crystal, space group, system, theory, remark, result, measured
tetragonal V2Ag2BaO7, I4/mmm, -, PBE+U, -, lattice constant a 3.879 Å; lattice constant c 20.95 Å, -
half-Heusler PtHfGe, -, -, DFT (PBE), -, lowest optical phonon at the zone centre (negative if imaginary) 164.4 cm⁻¹; birefringence (extraordinary less ordinary index) 0.000, -
WTiCN, R3m, -, AM05, -, volume 9.8 Å³ per atom, -
rhombohedral AlBN2, R32, -, rev-vdW-DF2, -, calculated band gap 1.68 eV, -
hexagonal AgPd, P-6m2, at the lattice parameters of AuAg, DFT (LDA), -, calculated band gap 0.00 eV, -
Bi2Sb2S3Te3, R3m, "+3% biaxial strain in the (001) plane, other dimensions held", PBE+D3(BJ), "doubtful: the k-points may have missed a band edge, or a crossing of bands", electron effective mass 0.56 electron masses, -
cubic V4CN3, Pm-3m, -, TPSS, -, volume 8.8 Å³ per atom, -
tetragonal TaK2SbO6, P4/mmm, -, DFT (LDA), -, electron effective mass 0.25 electron masses, -
3C-SiC, -, +3% [001]/[110] shear strain, DFT (PBE), -, static dielectric constant 10.4, "unstrained SiC (3C, F-43m): static permittivity = 9.7 (300 K)"
high quartz (SiO2), -, +2.4% (10-10) biaxial strain, DFT (PBEsol), -, lattice constant c 5.722 Å; density 2.321 g/cm³; mean distance to the nearest neighbour 1.633 Å; shortest distance from Si to its first shell of neighbours 1.631 Å; longest distance from Si to its first shell of neighbours 1.641 Å; strain normal to the (10-10) plane -2.546 %, "unstrained SiO2 (high quartz, P6222): a = 4.999, c = 5.457 Å; unstrained SiO2 (β-quartz, P6222): density = 2.533 g/cm³"
rock-salt MgSe, Fm-3m, -, DFT (r2SCAN), -, Poisson's ratio (Hill average) 0.216; longitudinal speed of sound in a polycrystal 5.553 km/s; transverse speed of sound in a polycrystal 3.341 km/s; elastic Debye temperature 402.6 K, -
CuSbF4, Cmmm, -, SevenNet-l3i5 (machine-learned potential), without LO-TO splitting, highest zone-center phonon 371 cm⁻¹, -
orthorhombic Zr3HfSe8, Cmmm, -, DFT (PBE), -, density of states within about 0.4 eV of the Fermi level 0.412 states/eV per atom, -
tetragonal Cd2SeTe, P-4m2, -, DFT (r2SCAN), -, volume 32.0 Å³ per atom, -
stannite-type ZnCu2GeTe4, -, -, PBE+D3, -, bulk modulus 62 GPa, -
B2 CoAl, Pm-3m, -, DFT (PBE), -, bulk modulus 182 GPa, bulk modulus = 162 GPa
tetragonal Mn2GdGe2, I4/mmm, -, PET-OMat-S (machine-learned potential), -, formation energy -0.50 eV per atom, -
trigonal CrNbW2N4, P3m1, "+2% equibiaxial strain in (0001), other strain components zero", DFT (r2SCAN), -, mean distance to the nearest neighbour 2.156 Å; shortest distance from Cr to its first shell of neighbours 2.088 Å; longest distance from Cr to its first shell of neighbours 2.132 Å, -
corundum-type Rh2O3, -, -0.8% (0001) biaxial strain, SevenNet-0+D3(BJ) (machine-learned potential), -, "energy relative to the unstrained cell 0.825 meV/atom; mean in-plane stress, positive in tension -1.550 GPa", -
TiTaC2, Fd-3m, -, RPBE, doubtful: it includes the strain energy of another functional's geometry, energy relative to the R-3m order 0.057 meV/atom, -
tetragonal Ag3Pd, I4/mmm, uniaxial [001] strain of -1.5%, DFT (PBE), -, mean transverse strain 0.683 %, -
FePO3, R3m, -, PBE+U, -, magnetic moment 0.00 μB per atom, -
PbCaTi2O6, R3m, -3% biaxial strain in the (0001) plane, hybrid DFT (HSE06), -, calculated smallest direct gap 3.706 eV, -
orthorhombic ZrSi, Cmmm, -, DFT (PBEsol), doubtful: it includes the strain energy of another functional's geometry, formation energy -0.64 eV per atom, ZrSi (phase not stated): formation enthalpy = -35.3 kcal/mol (298 K)